First-principles data

HSE06, as a correction to r2SCAN+rVV10 gives a (1 1 -1)-oriented surface of triclinic Ga(OH)2F (space group P-1, No. 2) (against: InP) (remark: about 0.5 eV less on a face of like energy) a HSE06 ionization potential of 10.13 eV and a HSE06 electron affinity of 4.21 eV.
r2SCAN+rVV10 predicts that orthorhombic Ce2MnN3 (space group Immm, No. 71) has a shear modulus of 108 GPa and a modulus of elasticity of 264 GPa.
a learned potential, on a structure that the potential relaxed and DFT didn't gives tetragonal LaAlN2 (space group I-42d, No. 122) a mean atomic volume of the structure optimised with a machine-learned potential and not with DFT of 13.95 A^3/atom, an E_f (MLIP energy and geometry, not DFT-relaxed) of -1.350 eV atom⁻¹ and a MLIP energy above competing phases (MLIP-relaxed structure, no DFT relaxation) of 191 meV per atom.
DFT (r2SCAN) predicts that cubic Mn3Al2B (space group P4132, No. 213) (elements: metals) has an energy cost of the most favourable interchange of two atoms of different species of 0.94 eV.
DFT (r2SCAN) gives tetragonal Mg9PtSi10P20 (space group I-4, No. 82) a magnetic moment per atom of 0.0 μB per atom.
DFT (r2SCAN) gives Cu7S4 (space group Pnma) an enthalpy of formation of -0.2 eV atom⁻¹.
DFT (r2SCAN) gives H in an interstitial position (H_{i}) in orthorhombic CoNi5RuPt5 (space group Pmmm, No. 47) an Eb of one added H atom of -0.19 eV, an effective volume of one added hydrogen atom of 1.4 Å³, a net cell magnetic moment change ΔM for one added H atom of -1.24 Bohr magnetons and a net moment loss −ΔM on addition of one H atom of 1.24 Bohr magnetons.
r2SCAN+rVV10 predicts that cubic bismuth sulphide (space group Ia-3, No. 206) has a magnetic moment per atom of 0.0 μB per atom.
DFT (r2SCAN) gives the (-111) surface of Li18Cd11Sn9SbHS39 (space group P1) a specific surface energy of 0.3 J/m2.
DFT (r2SCAN) predicts that rhombohedral cadmium hafnate (space group R-3, No. 148) has an enthalpy of formation of -2.8 eV atom⁻¹.
r2SCAN+rVV10 predicts that K2MgGeS4 (space group Fddd) has an area-weighted mean surface energy from the Wulff construction of 0.29 J/m2, a Wulff area fraction of the main facet family of 51 %, a flatness of the crystal's equilibrium form of 1.13, an elongation of the Wulff polyhedron of 2.86, a sphericity of the equilibrium crystal shape of 0.80 and a formation energy of a 5 nm nanoparticle of -1.156 eV atom⁻¹.
When CuAlTe2 (I-42d) is measured, the band gap is 2.06 eV and the density is 5.5 g/cm³ (chalcopyrite). hybrid DFT (HSE06) gives chalcopyrite copper aluminium ditelluride a calculated Eg (direct) of 2.22 eV, a theoretical density of 5.19 g/cm3 and an energy relative to the most stable decomposition products of -71 meV per atom.
DFT (r2SCAN) predicts that Pd3Se2 (space group R32) has a bulk modulus B0 of 98 GPa.
HSE06 with spin-orbit coupling predicts that tetragonal Al2SnTe4 (space group I422, No. 97) has a calculated energy band gap of 1.0 eV.
DFT (r2SCAN) predicts that ZnFeSi2N4 (space group P21) has a largest local moment of 3.12 Bohr magnetons, a magnetization of 0.00 T and a FM stabilisation energy against the most favourable competing order of -90 meV per magnetic atom.
DFT (r2SCAN) predicts that tetragonal Ta5W2C5 (space group I4/mmm, No. 139) has a shear modulus of 191 GPa and a modulus of elasticity of 480 GPa.
an optimally tuned hybrid (PBE-based, with a spin-orbit correction) predicts that tetragonal BiScSnO6 (space group P42nm, No. 102) has a calculated difference between the minimum direct gap and the fundamental gap with the optimally tuned hybrid functional of 0.00 eV.
BEEF-vdW predicts that orthorhombic WMo2Ni3Pd3 (space group Pmmn, No. 59) (compare: mixture) has a formation energy calculated with the BEEF-vdW functional of -0.026 eV atom⁻¹, a Bayesian error estimate for the energy of formation (BEEF-vdW) of 0.053 eV atom⁻¹, an uncertainty in the energy above the competing-phase mixture of 17 meV per atom and a share of ensemble functionals that energetically favor it over the mixture of competing phases of 1 %.
hybrid DFT (HSE06) gives monoclinic Bi3GeVMoO12 (space group P2, No. 3) a calculated Eg (direct) of 3.05 eV.
the study of a defect (r2SCAN, against HSE06's band edges, with one trapped carrier's self-interaction removed) predicts that H in an interstitial position (H_{i}) in foordite tin niobate has a defect formation energy at mid-gap under the most favorable growth conditions of 0.74 eV.
hybrid DFT (HSE06) predicts that monoclinic HfSe2S (space group P21/m, No. 11) has a calculated energy band gap of 1.1 eV.
DFT (r2SCAN) predicts that FeGaAlSe4 (space group P222) has a bulk modulus B0 of 47 GPa.
r2SCAN+rVV10 predicts that a (1 0 4)-oriented surface of tetragonal CdInF3 (space group P4/nmm, No. 129) has a specific surface energy of 0.4 J/m2.
RPBE predicts that a (0 0 1)-oriented surface of tetragonal Sc5GaS4 (space group I4/m, No. 87) (remark: on (001), N next to Sc, H to Ga and Sc) has a RPBE activation energy for NH3 dissociation from the gas phase of 0.46 eV, a RPBE energy barrier for NH3 dissociation from the molecularly adsorbed state of 1.06 eV, a DFT-RPBE transition state energy for dissociative chemisorption of NH3 of 0.46 eV and a RPBE energy of NH3 fragments coadsorbed on neighboring sites of -0.27 eV.
r2SCAN+rVV10 predicts that a (0 2 1)-oriented surface of orthorhombic copper indium ditelluride (space group P212121, No. 19) (remark: may be polar) has a specific surface energy of 0.5 J/m2.
Experiment gives TiGe2 (Fddd) a volume of 15.97 Å³/atom (diffraction). RPBE predicts that C54 titanium digermanide (space group Fddd, No. 70) (compare: mixture) has a V0 (RPBE) of 16.56 A^3/atom and a RPBE enthalpy of formation ΔHf at 0 K of -0.379 eV atom⁻¹.
r2SCAN+rVV10 gives the (01-11) surface of Pt2B (space group P-3m1) a WF of 5.5 eV.
DFT (r2SCAN) gives hexagonal Hf5SiN3 (space group P63mc, No. 186) a shear modulus of 127 GPa and a modulus of elasticity of 317 GPa.
DFT (r2SCAN) gives cubic RhSn (space group P213, No. 198) a theoretical density of 10.73 g/cm3, an energy relative to the most stable decomposition products of 26 meV per atom, a cohesive energy per atom of 4.77 eV atom⁻¹ and a DOS at EF of 0.22 per eV per atom.
r2SCAN+U gives monoclinic CaLaNiTaO6 (space group Pc, No. 7) a theoretical density of 6.97 g/cm3 and an energy relative to the most stable decomposition products of -8 meV per atom.
DFT (PBEsol) gives orthorhombic Mo7C6 (space group Imm2, No. 44) a theoretical density of 8.94 g/cm3, an energy relative to the most stable decomposition products of 136 meV per atom and a DOS at EF of 0.41 per eV per atom.
Measurements on LiCoO2 (R-3m) find a shear modulus of 80 GPa (pulse-echo ultrasound) and a Young's modulus of 191 GPa (nanoindentation). DFT (r2SCAN) gives LiCoO2 (space group Fd-3m) a shear modulus of 110 GPa and a modulus of elasticity of 273 GPa.